Computed values

Q: What does hybrid DFT (HSE06) give for AgAl4Si (space group P4/mmm)?
A: The volume is 18.3 Å³ per atom.

Task: estimate the r²SCANh result for Sn2Cd3SSe4 (space group Imm2, no. 44).
Answer: volume 31.6 Å³ per atom

Q: What does DFT (r2SCAN) give for η-AuSn4 (space group Ccce, no. 68) (under biaxial strain of +1.6% in the (010) plane)?
A: The volume is 25.8 Å³ per atom.
In the lab, unstrained AuSn4 (Aea2) shows a volume of 24.84 Å³/atom (diffraction).

Task: estimate the DFT-LDA result for InGa4AlNSb5 (space group Cm, no. 8).
Answer: volume 25.4 Å³ per atom

Task: estimate the r²SCAN+D4 result for spinel CdIn2O4 (space group Fd-3m, no. 227) (+0.5% [001] uniaxial strain).
Answer: volume 13.8 Å³ per atom
Experimentally, unstrained CdIn2O4 (Fd-3m) has a volume of 13.75 Å³/atom (diffraction).

Task: estimate the MACE-MPA-0+D3(BJ) (machine-learned potential) result for BiAsSe (space group C2/m, no. 12) (at a pressure of 1 GPa).
Answer: volume 26.3 Å³ per atom

Task: estimate the N12 result for SrAgAsO4 (space group Cmcm, no. 63).
Answer: volume 15.1 Å³ per atom

Task: estimate the PET-OMat-S (machine-learned potential) result for MgZn3Zr4Rh4 (space group I4mm, no. 107).
Answer: volume 17.1 Å³ per atom